Calculated properties

TaMo3S8 [P-6m2], P substituting for S (site 1 of 4), 1 in 24; rev-vdW-DF2; average DOS within approximately ±0.4 eV of the Fermi level: 0.192 states/eV per atom
Zr3CN2 [P-3m1]; AM05; average DOS within approximately ±0.4 eV of the Fermi level: 0.269 states/eV per atom
strontium magnesium tungstate [Fm-3m]; r²SCAN; atomic volume: 12.4 Å^3/atom
diaspore (AlHO$_{2}$), (010) surface, 7.1 Å film; GGA-PBE; CBM depth below vacuum: 2.64 eV
BrK$_{2}$PPb [Cmmm]; PW91; computed band gap E$_{g}$: 0.00 eV
(11-20) ordered ZnS$_{0.5}$Te$_{0.5}$ surface [R3m], 4.0 Å film; GGA-PBE; CBM depth below vacuum: 2.72 eV
diantimony tritelluride [R-3m]; PET-MAD-S 1.6+D3(BJ) (machine-learned potential); atomic volume: 32.9 Å^3/atom; vs experiment: volume = 31.97 Å³/atom (302 K, diffraction)
ordered W$_{0.5}$Mo$_{0.5}$S$_{1.5}$Te$_{0.5}$ [Pm]; rev-vdW-DF2; atomic volume: 20.0 Å^3/atom
(101) Pb$_{2}$Pd surface [I4/mcm], 6.7 Å film; LDA; workfunction: 4.08 eV
corundum-type divanadium trioxide [R-3c]; GGA-PBE; atomic volume: 9.8 Å^3/atom; vs experiment: volume = 9.86 Å³/atom (diffraction)
CoNiSi$_{4}$ [R-3m], Ga$_\text{Si}$ (4-fold site), 1 in 16; GGA-PBEsol; substitution energy E$_{sub}$: 0.35 eV
(11-20) InSc$_{2}$ surface [P6$_{3}$/mmc], 7.6 Å film; PBE+D2; workfunction: 3.82 eV
CoAl5 [P2/m], neutral Al-on-Co antisite, 36-atom cell; LDA; average DOS within approximately ±0.4 eV of the Fermi level: 0.398 states/eV per atom
trigonal tellurium [P3$_{1}$21], As$_\text{Te}$, under +1.2% of biaxial strain in the (0001) plane, 1 in 27; PBE+D3(BJ); substitution energy E$_{sub}$: 0.14 eV
ordered Hf$_{0.25}$Zr$_{0.25}$Ti$_{0.5}$N [C2/m], neutral V$_\text{Zr}$, 32-atom cell, from the pure elements; PET-OMAD-S (machine-learned potential); energy of formation: 2.81 eV
Fe3Ni [Cmmm], (010) surface, 7.8 Å film; EAM (force field); γ$_{surf}$: 1.61 J/m^2
Ga6P5As [P3m1], Ge substituting for P (site 1 of 5), 1 in 15; GGA-PBE; computed widest gap in the density of states around E$_{F}$: 1.079 eV; computed E$_{LUMO}$ − E$_{HOMO}$: 0.000 eV
ordered In$_{0.75}$Ga$_{0.25}$Se$_{0.75}$S$_{0.25}$ [P3m1], neutral V$_\text{Se}$ (site 1 of 3), 32-atom cell, from the pure elements; LDA (remark: doubtful: it includes the strain energy of another functional's geometry); energy of formation: 2.32 eV
(11-20) MgPbSeTe surface [R3m], 8.5 Å film; LDA; ionization potential: 5.28 eV
Al$_{2}$InN$_{6}$Sc$_{3}$ [Cm]; vdW-DF-cx (remark: doubtful: it includes the strain energy of another functional's geometry); E$_{form}$: -1.61 eV atom⁻¹
LiS$_{6}$Ti$_{3}$ [P-3m1], titanium-site vanadium (site 1 of 2), 1 in 12; r²SCAN; average DOS within approximately ±0.4 eV of the Fermi level: 0.326 states/eV per atom; DOS spin polarization near E$_{F}$: 21.30 %; total magnetic moment per cell: 2.785 μB; maximum local spin moment: 1.723 μB
S$_{8}$SnTi$_{3}$ [P-3m1]; PBE+rVV10L (remark: doubtful: it includes the strain energy of another functional's geometry); E$_{form}$: -1.08 eV atom⁻¹
4H-Ag [P63/mmc], (0001) surface, 16.4 Å film; GGA-PBEsol; average DOS within approximately ±0.2 eV of the Fermi level: 0.291 states/eV per atom
jadeite (AlNaO$_{6}$Si$_{2}$) [C2/c]; GGA-PBEsol; E$_{form}$: -2.86 eV atom⁻¹; vs experiment: formation enthalpy = -3030.9 kJ/mol (jadeite, 298 K)